- Hf<sub>5</sub>GaN<sub>6</sub> (space group R-3m): DFT (r2SCAN) magnetization M 0.00 Bohr magnetons per atom
- Zn<sub>2</sub>Cu<sub>3</sub>S<sub>4</sub> (space group Pm): DFT (r2SCAN) ΔE<sub>f</sub> -0.56 eV per atom
- NiCa (space group Pm-3m): DFT (r2SCAN) atomic volume 19.8 Å3/atom
- Pd<sub>9</sub>B (space group P-1): DFT (r2SCAN) D<sub>calc</sub> 11.25 g/cc, E<sub>compound</sub> − E<sub>competing</sub> phases 9 meV/atom, cohesive energy (E<sub>coh</sub>) 4.44 eV per atom, DOS(E<sub>F</sub>) 1.09 per eV per atom
- CaLaSi (space group P63/mmc): DFT (r2SCAN) atomic volume 27.2 Å3/atom
- Zr2AsS2 (space group R-3m): DFT (r2SCAN) atomic volume 22.6 Å3/atom
- Eu<sub>2</sub>O<sub>2</sub>Te (space group I4/mmm): DFT (r2SCAN) D<sub>calc</sub> 7.27 g/cc, E<sub>compound</sub> − E<sub>competing</sub> phases 5 meV/atom, cohesive energy (E<sub>coh</sub>) 5.15 eV per atom, DOS(E<sub>F</sub>) 1.03 per eV per atom
- Pb<sub>2</sub>O<sub>5</sub>Se (space group C2/m): DFT (r2SCAN) magnetization M 0.00 Bohr magnetons per atom
- CuAlTe2 (space group I-42d): hybrid DFT (HSE06) theoretical smallest valence-to-conduction band separation at the same k-point 2.26 eV; vs measured: band gap = 2.06 eV
- Mo<sub>4</sub>GdNa<sub>5</sub>O<sub>16</sub> (space group I4<sub>1</sub>/a): DFT (r2SCAN) atomic volume 14.3 Å3/atom
- InBiBa<sub>2</sub>O<sub>6</sub> (space group R-3): G0W0@r2SCAN, before the exciton theoretical G0W0 band gap without excitonic effects 1.48 eV
- Pt<sub>2</sub>EuK<sub>2</sub> (space group P-3m1): DFT-PBE magnetization M 0.00 Bohr magnetons per atom
- surface of F–Si(O)–CH<sub>2</sub>–Si–Br dimers subjected to a strain of +1%: VASP (PBE, half hole) Si 2p chemical shift for the right-hand atom 0.91 eV
- Pt<sub>3</sub>AcS<sub>4</sub> (space group Pm-3n): r2SCAN+rVV10 atomic volume 19.5 Å3/atom
- TlScS2 (space group R-3m): r2SCAN+rVV10 D<sub>calc</sub> 5.69 g/cc, E<sub>compound</sub> − E<sub>competing</sub> phases -27 meV/atom, cohesive energy (E<sub>coh</sub>) 4.78 eV per atom
- Pb<sub>5</sub>TlRh<sub>2</sub>Cs (space group Cmmm): DFT-PBE D<sub>calc</sub> 9.31 g/cc, E<sub>compound</sub> − E<sub>competing</sub> phases 41 meV/atom, cohesive energy (E<sub>coh</sub>) 3.29 eV per atom, DOS(E<sub>F</sub>) 0.53 per eV per atom